[MACE-MPA-0 (machine-learned potential)] CuAu₃ (Pmmn): volume = 16.8 Å³ per atom [experiment: CuAu3 (Pm-3m): volume = 17.07 Å³/atom (diffraction)]